Formula; Space group; Case; Theory; Remark; Result; expt.
CuSe2; Pnnm; (010) surface, 9.2 Å film; DFT-PBE; -; mean density of states in a window of roughly ±0.2 eV centred on EF 0.505 states/eV per atom; -
In3GaSe2S2; R3m; point defect V_In^0 (next to 1 Ga and 3 S), 32 atoms per supercell, pure elements as reference; SevenNet-l3i5+D3(BJ) (machine-learned potential); -; formation energy E_f 3.1 eV; -
iron (Fe); Fm-3m; (111) facet, 9.8 Å slab; DFT-PBEsol; doubtful; surface energy σ 3.2 J/m^2; Fe (Im-3m): mean surface energy 1.95 J/m²
SiGe5N8; Pm; point defect Cu_i^0, 28 atoms per supercell, pure elements as reference; DFT-PBEsol; -; formation energy E_f 3.3 eV; -
wolframite indium tantalate; P2/c; (010) facet, 11.6 Å slab; PW91; -; surface energy σ 0.8 J/m^2; -
BiAl3O6; R3; point defect Sn_Bi, 1 out of 4; PBE+D3(BJ); doubtful: it includes the strain energy of another functional's geometry; energy of substitution 0.1 eV; -
yttrium pyrosilicate (Y2Si2O7); -; (110)-oriented slab, about 11 Å thick, with selenium in place of the outermost oxygen; LAK; -; E_vac − E_VBM 6.8 eV; -
AgCuNiSn; F-43m; -; DFT (LDA); -; "mean density of states in a window of roughly ±0.2 eV centred on EF 0.420 states/eV per atom; ⟨vF⟩ 7.923 10⁵ m/s"; -
In4Ga2PNAs4; C222; -; DFT-PBE; -; average nearest-neighbor distance around N (CN = 4) 2.255 angstrom; -
2H-molybdenum disulphide; P63/mmc; -; DFT-HSE06; -; "theoretical widest band gap in the vicinity of the Fermi level 1.297 eV; theoretical HOMO-LUMO energy gap ΔEHL 1.297 eV"; -
Mg2SnCdSe4; P4/mmm; point defect Cl_Se (next to 4 Cd and 2 Mg), doped with 25% chlorine; r2SCAN+D3(BJ); -; mean density of states in a window of roughly ±0.4 eV centred on EF 0.229 states/eV per atom; -
Ca3Ag3P2As; P-62m; (10-10) facet, 6.0 Å slab; DFT-PBEsol; -; "average nearest-neighbour interatomic distance 2.650 angstrom; vertical distance between the film's topmost and bottommost nuclei 4.969 angstrom; min. internuclear distance 2.511 angstrom"; -
WGeSi; Cmcm; (110) surface, 12.1 Å film; r2SCAN+rVV10; -; theoretical electronic band gap 0.0 eV; -
TiSiC2; Cm; point defect N_C (site 3 of 10), 1 out of 20; DFT-r2SCAN; -; energy of substitution -2.4 eV; -
Na3Bi; Fm-3m; (110) surface, 10.8 Å film; PBEsol+D3(BJ); -; workfunction 3.4 eV; -
InGa3S4; P3m1; point defect As_S (site 2 of 4), 1 out of 16; HSE06+D3(BJ); doubtful; "total magnetic moment per cell 0.000 μB; largest single-site spin moment (m_max) 0.000 μB"; -
Nb6AlAs; Pm-3; point defect Ge_As, 1 out of 4; DFT-PBEsol; -; energy of substitution 0.3 eV; -
Fe4Ni; I4/mmm; (001) facet, 7.1 Å slab; PET-OMat-S (machine-learned potential); -; surface energy σ 2.6 J/m^2; -
InGaSe2; P3m1; sheet, 2 layers; PBE+D3(BJ); -; cleavage energy 0.3 J/m^2; -
Li4AuCuSb2; R3m; (11-20) facet, 11.3 Å slab; PET-MAD-S 1.6 (machine-learned potential); -; surface energy σ 0.5 J/m^2; -
ZrSiGeO6; P2; -; DFT-PBE; -; E_form -2.5 eV per atom; -
NaSbTe2; R-3m; neutral Te vacancy, 28-atom cell; PBE0@PBE; -; "theoretical widest band gap in the vicinity of the Fermi level 1.594 eV; theoretical HOMO-LUMO energy gap ΔEHL 1.594 eV"; undoped NaSbTe2 (alloy, Fm-3m): band gap 0.47 eV
tetragonal yttrium dicarbide; -; (100) facet, 5.4 Å slab; DFT-PBEsol; -; surface energy σ 1.4 J/m^2; -
Si7Ge6Sn; Cm; point defect V_Si^0 (site 7 of 7), 42-site supercell; DFT-PBE; -; "mean radial displacement of the defect's first coordination shell (positive outward) -0.252 angstrom; largest displacement magnitude among host-lattice atoms 0.282 angstrom"; -